Calculated properties

Crystal; Symmetry; Functional; Result; lab value
YCaPS; No. 123; DFT (LDA); density of states within about 0.2 eV of the Fermi level 0.039 states/eV per atom; -
Sn₂GeC; No. 25; DFT-PBEsol; volume 21.1 Å³ per atom; -
rock salt silicon carbide; No. 225; DFT (LDA); density of states within about 0.2 eV of the Fermi level 0.137 states/eV per atom; -
zinc blende indium phosphide; No. 216; PET-MAD-S 1.6+D3(BJ) (machine-learned potential); volume 25.4 Å³ per atom; volume 25.41 Å³/atom (diffraction)